Crystal; Space group; System; Theory; Atomic volume [Å³/atom]; experimental value
KTaO3; Pm-3m; biaxial ε_∥ = +1%, (110) plane; DFT-HSE06; 12.9; unstrained KTaO3 (Pm-3m): volume 12.69 Å³/atom (298 K, diffraction)
C6H9GaF3NO; P21/c; -; r2SCAN+D3(BJ); 9.5; -
NiGaGe2O6; R3; -; CHGNet 0.3.0 (machine-learned potential); 10.5; -
HfZr2CoNi2Al3; Amm2; biaxial ε_∥ = +1%, (001) plane; DFT-r2SCAN; 15.8; -
In2O; Fd-3m; -; WC; 60.0; -
Rh6Pt; C2/m; ε_[010] = +0.8%, uniaxial; DFT-HSE06; 13.8; -
Ir2Co5Ni3; P3m1; -; DFT-PBEsol; 11.4; -
CaPt2AlSn; P4/nmm; -; CHGNet 0.3.0 (machine-learned potential); 20.7; -